Calculated properties

Within DFT-PBEsol, a single pseudomorphic atomic layer of Al on Cu(111) (remark: the added element's arrangement is assumed) is found to have a work function of 4.02 eV. As measured, TiN (Fm-3m) has a work function of 3.74 eV. Within r2SCAN+rVV10 on rescaled PBEsol geometries, the (331) face of titanium mononitride [Fm-3m] (unreconstructed, vicinal to N-terminated (111), second most stable step-edge termination (PBEsol, mid-range chemical potentials), lowest-coordinated atom 2-fold N, excess of 0.33 N atoms per period relative to bulk plus terraces) (remark: not checked against measurements; run without spin, though a magnetic state lies lower) is found to have a work function of 7.64 eV. As measured, IrSi (Pnma) has a work function of 5.08 eV (photoemission in UHV). The (102) surface of IrSi [Pnma] (outer planes as cut: Si/Ir/Si/Ir at depths of 0.0/0.1/0.4/1.0 Å, axes: 5.6 × 3.3 × 6.3 Å) was studied in rev-vdW-DF2 (remark: not checked against measurements), where its work function equals 5.20 eV. bare Rh(111) was studied in r2SCAN+rVV10 (remark: the clean slab may have lower forms), where its work function equals 5.22 eV. Within optB88-vdW//rev-vdW-DF2, the (201) face of CuAl [C2/m] (outer planes as cut: AlCu/Al/Al/Al2Cu at depths of 0.0/0.1/0.8/1.6 Å, axes: 12.1 × 4.1 × 6.9 Å) (remark: not checked against measurements) is found to have a work function of 4.68 eV. Within DFT-r2SCAN, (0001) cleavage through a layer of interstitial F in ruthenium metal [P6<sub>3</sub>/mmc] (1 F per 4 primitive in-plane unit cells (planar density 3.95 × 10¹⁴ cm⁻²), electrically neutral cell, cleaved between layers initially 2.13 Å apart, F on the relaxed fracture surface) is found to have a work function (of the face with F) of 5.62 eV. The (5 -1 1) surface of RuAl [Pm-3m] (unreconstructed, vicinal to Al-ended (100), lowest-energy edge termination in PBEsol at midway chemical potentials, whose least coordinated atom is Al with 6 neighbours, stoichiometric) was studied in DFT-PBEsol (remark: not checked against measurements), where its work function equals 3.81 eV. Within LDA on rescaled PBEsol geometries, the (6 5 -1) face of molybdenum [Im-3m] (miscut from (110), without reconstruction) (remark: not checked against measurements) is found to have a work function of 4.70 eV. As measured, WSi2 (I4/mmm) has a work function of 4.7 eV (300 K). Within r2SCAN+rVV10//rev-vdW-DF2, the (101) face of tungsten disilicide [I4/mmm] (outer planes as cut: Si/Si/W/Si at depths of 0.0/1.0/2.0/3.0 Å, axes: 3.2 × 3.2 × 7.9 Å) (remark: not checked against measurements) is found to have a work function of 5.79 eV. Measurements on PtSi (Pnma) find a work function of 5.4 eV (approximate mid-value of reported values). Within rev-vdW-DF2, the (011) face of platinum silicide [Pnma] (outer planes as cut: Si2/Pt2/Pt2/Si2 at depths of 0.0/0.9/1.2/2.1 Å, axes: 5.7 × 3.6 × 6.0 Å) (remark: not checked against measurements) is found to have a work function of 5.07 eV. Experiment gives Al (Fm-3m) a work function of 4.3 eV (approximate value). Within LDA on rescaled PBEsol geometries, the (701) face of aluminum [Fm-3m] (miscut from (100), without reconstruction) (remark: not checked against measurements) is found to have a work function of 4.37 eV. a single pseudomorphic atomic layer of Nb on W(110) was studied in r2SCAN+rVV10 (remark: the added element's arrangement is assumed), where its work function equals 4.70 eV. The (100) face of copper dialuminide [I4/mcm] (outer planes as cut: Al2/Cu2/Al2/Al2 at depths of 0.0/1.0/1.9/3.0 Å, axes: 6.0 × 6.0 × 4.9 Å) was studied in r2SCAN+rVV10//rev-vdW-DF2 (remark: not checked against measurements), where its work function equals 4.54 eV. In experiments on TaSi2 (P6422), the work function is 4.75 eV. The (10-11) face of tantalum disilicide [P6<sub>4</sub>22] (outer planes as cut: Ta/TaSi/Si/Si at depths of 0.0/0.6/1.1/1.7 Å) was studied in optB88-vdW//rev-vdW-DF2 (remark: not checked against measurements), where its work function equals 3.97 eV. Within RPBE//rev-vdW-DF2, the (110) face of trimolybdenum silicide [Pm-3n] (outer planes as cut: Mo2/Mo2/Mo2/Si2 at depths of 0.0/0.9/1.7/2.6 Å) (remark: not checked against measurements) is found to have a work function of 3.74 eV. The (5 5 -1) face of nickel monoaluminide [Pm-3m] (unreconstructed, vicinal to (110), second most stable step-edge termination (PBEsol, mid-range chemical potentials), lowest-coordinated atom 7-fold Ni, deficit of 0.5 Al atoms per period relative to bulk plus terraces) was studied in r2SCAN+rVV10 on rescaled PBEsol geometries (remark: not checked against measurements), where its work function equals 4.82 eV. Experimentally, ZrSi2 (Cmcm) has a work function of 3.9 eV (approximate mid-value of reported values). The (110) face of zirconium disilicide [Cmcm] (outer planes as cut: Si/Si/Zr/Zr at depths of 0.0/0.7/1.2/2.0 Å, axes: 3.7 × 14.8 × 3.7 Å) was studied in optB88-vdW//rev-vdW-DF2 (remark: not checked against measurements), where its work function equals 5.00 eV. When Ni2Si (Pnma) is measured, the work function is 4.94 eV. Within RPBE//rev-vdW-DF2, the (011) face of dinickel silicide [Pnma] (outer planes as cut: Ni2/Si2/Si2/Ni2 at depths of 0.0/0.2/1.1/1.2 Å, axes: 5.0 × 3.7 × 7.0 Å) (remark: not checked against measurements) is found to have a work function of 4.78 eV. The (101) surface of Rh2Si [Pnma] (outer planes as cut: Si/Rh/Rh/Rh at depths of 0.0/0.2/0.5/0.7 Å, number 1 by rising energy of 2 such terminations, which differ deeper down, axes: 5.5 × 3.9 × 7.4 Å) was studied in optB88-vdW//rev-vdW-DF2 (remark: not checked against measurements), where its work function equals 5.03 eV.